LiNbOsSi (space group F-43m)
functional: N12
remark: without LO-TO splitting
highest optical phonon frequency at Γ: 470 1/cm

ordered Si0.5Ge0.5O2 (space group P1), pressurized to 4 GPa
functional: DFT-PBEsol
remark: without LO-TO splitting
highest optical phonon frequency at Γ: 1088 1/cm

CuZnIn2 (space group P63/mmc)
functional: DFT-PBEsol
remark: without LO-TO splitting
highest optical phonon frequency at Γ: 201 1/cm

TeTi2 (space group P63/mmc)
functional: DFT-r2SCAN
remark: without LO-TO splitting
highest optical phonon frequency at Γ: 321 1/cm

BaZn2SnGe (space group Imm2)
functional: PET-MAD-S 1.6 (machine-learned potential)
remark: without LO-TO splitting
highest optical phonon frequency at Γ: 182 1/cm

Al4Cu2Ni (space group I4/mmm)
functional: MACE-MPA-0 (machine-learned potential)
remark: without LO-TO splitting
highest optical phonon frequency at Γ: 365 1/cm

barium monoselenide (space group R3m)
functional: DFT-PBEsol
remark: without LO-TO splitting
highest optical phonon frequency at Γ: 144 1/cm
experimental value: BaSe (Fm-3m): highest zone-centre phonon = 100 cm⁻¹ (infrared reflection TO mode)

Ni3PdC (space group Pm-3m)
functional: DFT-r2SCAN
remark: doubtful; without LO-TO splitting
highest optical phonon frequency at Γ: 446 1/cm

Al2NbTi3 (space group P-3m1)
functional: PET-MAD-S 1.6 (machine-learned potential)
remark: without LO-TO splitting
highest optical phonon frequency at Γ: 362 1/cm

MgHg2S3 (space group Cc), +3.6% uniaxial strain along [010], other dimensions held
functional: DFT-PBEsol
remark: without LO-TO splitting
highest optical phonon frequency at Γ: 319 1/cm

HgTi2 (space group I4/mmm)
functional: PET-OMAD-S (machine-learned potential)
remark: without LO-TO splitting
highest optical phonon frequency at Γ: 256 1/cm

AlAu3Zr2 (space group P4/mmm)
functional: vdW-DF-cx
remark: without LO-TO splitting
highest optical phonon frequency at Γ: 244 1/cm

NaKH2 (space group R3m)
functional: vdW-DF
remark: without LO-TO splitting
highest optical phonon frequency at Γ: 879 1/cm

Pt2Se5TeTi (space group Cm)
functional: rVV10
remark: without LO-TO splitting
highest optical phonon frequency at Γ: 285 1/cm

CrRbS2 (space group R3m), +2% biaxial (10-10) strain at constant perpendicular cell length
functional: DFT-PBEsol
remark: without LO-TO splitting
highest optical phonon frequency at Γ: 306 1/cm

AgInSe2 (space group R-3m), -1.5% uniaxial strain along [1-100]
functional: DFT-PBEsol
remark: without LO-TO splitting
highest optical phonon frequency at Γ: 166 1/cm
experimental value: unstrained AgInSe2 (I-42d): highest zone-centre phonon = 219 cm⁻¹ (single crystal, polarised far-infrared reflectivity at room temperature)